When cubic niobium carbide is calculated with DFT-HSE06, the TO(Γ) frequency is 547 1/cm. In experiments on it, the zone-centre TO phonon is 17 THz (zone-centre optical mode, TO and LO not distinguished). We ran DFT (LDA) on cubic Hf3N4 (I-43d) and found that its second-order elastic constant C33 is 501 GPa, its second-order elastic constant C44 is 157 GPa and its second-order elastic constant C66 is 157 GPa. We ran rev-vdW-DF2 on CaTa4O11 (P6322) and found that its calculated Eg^dir is 3.67 eV. Experimentally, it has a band gap of 4.5 eV (optical transmission). We ran vdW-DF2 on helvine (Be3Mn4Si3O12S) and found that its rigidity modulus μ of the isotropic aggregate is 44.8 GPa, its E (polycrystalline average) is 118 GPa, its polycrystalline Poisson's ratio ν is 0.317, its second-order elastic constant C11 is 155 GPa, its second-order elastic constant C12 is 84.3 GPa and its second-order elastic constant C13 is 84.3 GPa. When orthorhombic Ba5In4Te4S7 (Imm2) is calculated with DFT-r2SCAN, the enthalpy of formation is -1.57 eV per atom. We ran revPBE+D3 on Cr3Si-type triniobium aluminide and found that its longitudinal wave velocity vl is 5.65 km s⁻¹, its transverse sound velocity vt is 2.51 km s⁻¹ and its θD is 321 K. Measurements on it find a longitudinal speed of sound of 5.76 km/s (polycrystal, 300 K) and a Debye temperature of 283 K (A15). When orthorhombic CsPbI2Br (Pnma) is calculated with optB86b-vdW, the length of lattice vector a is 9.025 Å, the b lattice parameter is 11.641 Å and the lattice parameter c is 8.464 Å. When tetragonal lithium tetraborate (Li2B4O7) (I4_1cd) is calculated with DFT-PBEsol, the static εr is 6.2. Experiment gives Li2B4O7 (I41cd) a static permittivity of 9.5 (single crystal, (110)-cut <001>-propagation SAW substrate).